DFT results

hybrid DFT (HSE06) predicts that the (112̄0) face of AlInPSb in No. 156 (film thickness 8.5 Å) has a calculated bandgap energy of 2.0 eV.

DFT-PBEsol predicts that the (10-10) surface of wurtzite AlN in P63mc (10.8 Å film) has an electron affinity of 3.1 eV. Measurements on AlN (wurtzite, P63mc) find an electron affinity of 1.9 eV (298 K).

HSE06@PBE gives a freestanding sheet of MoW₂S₄Se₂ (remark: doubtful) an electron affinity of 3.5 eV.

DFT (r2SCAN) predicts that the (101̄0) face of wurtzite MgO (film thickness 5.7 Å) has an ionisation energy of 5.8 eV. When MgO (Fm-3m) is measured, the ionisation energy is 9.1 eV (UPS).

DFT (LDA) predicts that LaNiBN in P4/nmm has an electronic DOS in a window of about ±0.2 eV centered on the Fermi energy of 0.424 states/eV per atom.

DFT-PBEsol predicts that the (112̄0) face of BiSnCu₂ in No. 187 (film thickness 4.2 Å) has a surface formation energy of 0.7 J/m2.

r²SCAN+D3(BJ)-ATM+SOC predicts that the (112̄0) face of Sn₂CuAu in No. 149 (film thickness 11.0 Å) (remark: doubtful: it includes the strain energy of another functional's geometry) has a surface formation energy of 0.9 J/m2.

DFT-PBE gives Al₆Sb₄AsP in No. 3 an a-axis lattice constant of 6.029 Å, a b-axis lattice constant of 6.032 Å and a c of 9.512 Å.

DFT-PBE predicts that a neutral V_Si center in willemite-II Si₃N₄ in No. 220 (28-atom supercell) has a total magnetization of the cell of 4 μ_B and a largest single-site spin moment (m_max) of 0.736 μ_B.

PBE+rVV10L gives the (001) face of Zr₂MgO₅ in No. 63 (film thickness 10.4 Å) (remark: doubtful: it includes the strain energy of another functional's geometry) a surface formation energy of 1.6 J/m2.

DFT (LDA) gives ZrGeO₄ in No. 65 an average volume per atom of 11 Å^3/atom. In the lab, ZrGeO4 (I41/a) shows a volume of 10.41 Å³/atom (diffraction).

PBE+D3 gives a neutral V_As center (site 1 of 6) in AlGaInAs₃ in No. 1 (24-atom supercell, referenced to the pure elements) (remark: doubtful: it includes the strain energy of another functional's geometry) an E_form of 2.8 eV.

MACE-MPA-0 (machine-learned potential) gives Pt₄SiGe₃ in No. 6 a compression modulus of 155 GPa.

DFT-PBE gives the (101̄0) face of GaSc₂N₃ in No. 164 (film thickness 5.5 Å) an electron affinity of 3.3 eV.

optB88-vdW predicts that a neutral V_Te center in LaSbTe in No. 129 (24-atom supercell) (remark: doubtful) has an electronic DOS in a window of about ±0.4 eV centered on the Fermi energy of 0.289 states/eV per atom.

DFT-PBE gives a neutral Mg_Zn center in ZnMgO₂ in No. 166 (32-atom supercell, referenced to the pure elements) an E_form of -2.9 eV.

rev-vdW-DF2 predicts that a neutral W_Te center (site 2 of 4) in MoWTe₄ in No. 164 (36-atom supercell, referenced to the pure elements) (remark: doubtful) has an E_form of 4.3 eV.

hybrid DFT (HSE06) gives the (11-20) surface of TiSiC2 in R3m (9.5 Å film) a calculated bandgap energy of 1.6 eV.

DFT-PBEsol gives the (11-20) surface of CdHgS2 in P3m1 (4.2 Å film) a surface formation energy of 0.3 J/m2.

PET-MAD-S 1.6 (machine-learned potential) predicts that a Sn_Sb center in Bi₄Sb₂Te₉ in No. 2 (sublattice concentration 1/4) (remark: doubtful: it includes the strain energy of another functional's geometry) has a substitution energy E_sub of -0.2 eV.

DFT-PBEsol gives In3YN4 in P21/m an average volume per atom of 13 Å^3/atom.

DFT (r2SCAN) gives a Cl_S center (4-fold site) in Mo₆LaS₈ in No. 148 (sublattice concentration 1/16) (remark: doubtful) an electronic DOS in a window of about ±0.4 eV centered on the Fermi energy of 0.180 states/eV per atom.

DFT-PBE gives the (101) face of Fe₂KAs₂ in No. 139 (film thickness 3.6 Å) a surface formation energy of 0.8 J/m2.

PET-OMat-S (machine-learned potential) gives CrAuS₂ in No. 166 a formation enthalpy of -0.5 eV/atom.